DFT results

theta-CuAl2 (space group I4/mcm) | RPBE | elastic constant C33: 166 GPa | elastic constant C44: 25.0 GPa | elastic constant C66: 39.4 GPa
skutterudite PrRu4P12 | RPBE | elastic constant C33: 281 GPa | elastic constant C44: 100 GPa | elastic constant C66: 100 GPa
spinel MnFe2O4 (space group Fd-3m) | r2SCAN+U | elastic constant C33: 229 GPa | elastic constant C44: 84.8 GPa | elastic constant C66: 84.8 GPa
alpha-niobium(IV) oxide | LAK | elastic constant C33: 363 GPa | elastic constant C44: 91.9 GPa | elastic constant C66: 56.6 GPa [expt.: C33 388 GPa (295 K, ultrasonic velocities), C44 94 GPa (single crystal, 293 K), C66 57 GPa (low-temperature phase (distorted rutile), single crystal, low temperature)]